First-principles data

r2SCAN gives cesium hexafluoroantimonate (CsSbF$_6$) (P-31c, No. 163) an atomic volume of 24.7 Å³ per atom. Experimentally, CsSbF6 (R-3) has a volume of 18.62 Å³/atom (diffraction). PBEsol predicts that PrFe$_2$Si$_2$ (I4/mmm, No. 139) (compare: elements) (remark: 4f moments left out) has a maximum local magnetic moment (PBEsol) of 0.00 μB. RPBE against the same mixture gives Be28Al3C14N3 (Imm2) (compare: mixture) a RPBE formation energy with respect to the mixture of competing phases of 31 meV/atom. r2SCAN+U predicts that KLi2MnF6 (P2/m) (remark: the magnetic order is undecided) has a net magnetization of 0.40 μ_B/atom. PBEsol+U+V predicts that alpha-ferric oxide (R-3c, No. 167) (element: Fe) has an average U value from linear response theory of 6.19 eV, an average metal–ligand intersite Hubbard V from linear response of 1.07 eV and a d character of the VBM (PBEsol+U+V) of 16 %. r2SCAN gives CsCl-type TaMo an atomic volume of 16.6 Å³ per atom. HSE06+D3 predicts that Sn$_2$OF$_2$ (Amm2, No. 38) has an atomic volume of 17.7 Å³ per atom. In the lab, Sn2OF2 (C2/m) shows a volume of 18.87 Å³/atom (diffraction). r2SCAN predicts that LiScPtSi (F-43m, No. 216) has a formation energy of -0.98 eV per atom. r2SCAN gives YScGe (P-62m, No. 189) a maximum local magnetic moment of 0.60 μB, a saturation magnetization of 0.33 T, an abs(P(E$_F$)) of 82 % and a lowest energy among non-FM spin configurations, referenced to FM of 34 meV per magnetic atom. r2SCAN+U predicts that CoTi$_2$O$_4$ (C2/m, No. 12) has a maximum local magnetic moment of 2.46 μB, a saturation magnetization of 0.15 T and a lowest energy among non-FM spin configurations, referenced to FM of -47 meV per magnetic atom. r2SCAN predicts that SrCaSi (Pnma, No. 62) has a high-frequency dielectric constant ε$_∞$ (r2SCAN) of 12.17. HSE06 gives K2Sn2O3 (I213) a calculated energy band gap of 1.91 eV. PBE predicts that TiMn$_6$Ge$_6$ (Immm, No. 71) has a calculated energy band gap of 0.00 eV. r2SCAN+rVV10 predicts that TlMg2Br6 (P-1) has a formation energy of -1.32 eV per atom. r2SCAN+rVV10 predicts that RbTaF$_5$ (C2/c, No. 15) has a net magnetization of 0.00 μ_B/atom. r2SCAN predicts that RbInH2 (Pmma) has a calculated smallest direct band-gap energy E$_g$,dir of 1.05 eV. r2SCAN predicts that Th$_2$SbTe (P4/mmm, No. 123) has a shear modulus of 50 GPa and an elastic modulus (E) of 125 GPa. r2SCAN predicts that NaLaMn$_2$Si$_2$ (P4mm, No. 99) has a net magnetization of 0.00 μ_B/atom. r2SCAN gives LiMoS2 (P-1) a calculated energy band gap of 1.17 eV. r2SCAN+rVV10 predicts that ordered CuSe$_{0.5}$S$_{1.5}$ (P2$_1$, No. 4) has a net magnetization of 0.00 μ_B/atom. r2SCAN gives Tl4MoO5 (I-4) a formation energy of -1.29 eV per atom. r2SCAN0 gives lithium carbonate (Li$_2$CO$_3$) (Cmc2$_1$, No. 36) a formation energy of -2.03 eV per atom. Experimentally, Li2CO3 (C2/c) has a formation enthalpy of -1215.9 kJ/mol, or -2.1003 eV/atom (298 K). r2SCAN predicts that Li$_2$ReO$_3$ (P4/mmm, No. 123) has an atomic volume of 10.8 Å³ per atom. Measurements on Li2ReO3 (R3c) find a volume of 8.79 Å³/atom (diffraction). PBEsol gives Zr$_6$RePd$_2$ (P-62m, No. 189) an atomic volume of 19.6 Å³ per atom. r2SCAN+U gives CoFeF$_6$ (P2/c, No. 13) a density of 3.64 g/cc and a decomposition energy (negative if stable) of 5 meV/atom. PBE gives Ti$_4$SiSb$_2$ (I4/mcm, No. 140) a density of 5.89 g/cc, a cohesive energy of 5.07 eV per atom and a DOS at the Fermi level of 1.02 per eV per atom. r2SCAN+D4 gives TiNb2Br6 (P-1) an atomic volume of 26.1 Å³ per atom. r2SCAN predicts that SrAlSiN$_3$ (P2$_1$, No. 4) has a density of 4.18 g/cc, a decomposition energy (negative if stable) of 6 meV/atom and a cohesive energy of 5.54 eV per atom. Experimentally, SrAlSiN3 (orthorhombic, Cmc21) has a density of 4.145 g/cm³ (calculated from X-ray cell). r2SCAN gives Ra$_2$NiN$_2$ (I4/mmm, No. 139) a maximum local magnetic moment of 1.03 μB and a saturation magnetization of 0.00 T. r2SCAN+rVV10 gives clerite (MnSb$_2$S$_4$) a net magnetization of 0.00 μ_B/atom. r2SCAN predicts that ScNiB (Pnma, No. 62) has an atomic volume of 12.0 Å³ per atom. r2SCAN gives MgAl$_2$SiN$_4$ (Pmn2$_1$, No. 31) an atomic volume of 10.5 Å³ per atom.